Calculated properties

Calculations on AgPS3 (C2/m) with PBEsol yield a calculated smallest valence-to-conduction band gap at the same k-point of 1.573 eV.
With PBE, we obtain for beta-NaFeO2-type LiInSe<sub>2</sub> a unit-cell edge length a of 7.331 Å, a lattice constant b of 8.552 Å, a cell length c of 6.926 Å, a ρ<sub>calc</sub> of 4.278 g/cm^3, an average nearest-neighbor distance of 2.583 Å and a minimum distance between any two atoms of 2.565 Å. In experiments on it, a = 7.204, b = 8.428, c = 6.805 Å (powder XRD, on the paper's own axes) and the density is 4.47 g/cm³ (orthorhombic).